Compound	Space group	System	experiment	Method	Remark	Result
O4SiTi	No. 3	+2% biaxial strain in the (010) plane	-	GGA-PBE	-	computed energy band gap 3.70 eV
Co2P	Pnma	+1.2% biaxial strain in the (100) plane	unstrained Co2P (Pnma): volume 10.92 Å³/atom (diffraction)	GGA-PBEsol	-	volume 10.3 Å³/atom
HfO9Pb3Zr2	No. 65	-	-	r²SCAN	-	computed energy band gap 2.90 eV
L12 Ag3Au	No. 221	-	-	EAM (force field)	-	G_VRH 34.29 GPa; VRH-averaged elastic modulus E 93.42 GPa; elastic modulus C11 137.2 GPa; elastic modulus C12 100.6 GPa; elastic modulus C44 52.19 GPa; Poisson's ratio (Hill) 0.362
N3RuTa2	No. 143	-	-	GGA-PBEsol	-	computed energy band gap 0.00 eV
PdPtSe2Te2	No. 10	-	-	r²SCAN	doubtful: it includes the strain energy of another functional's geometry	enthalpy of formation -0.34 eV/atom
CeO2	No. 141	-	CeO2 (cerianite, Fm-3m): formation enthalpy -1088.7 kJ/mol (298.15 K)	DFT-LDA	-	enthalpy of formation -3.58 eV/atom
AsO5V	No. 31	-0.75% biaxial strain in the (001) plane	unstrained AsO5V (P21/c): volume 11.92 Å³/atom (298 K, diffraction)	PBE+D3(BJ)	-	volume 13.0 Å³/atom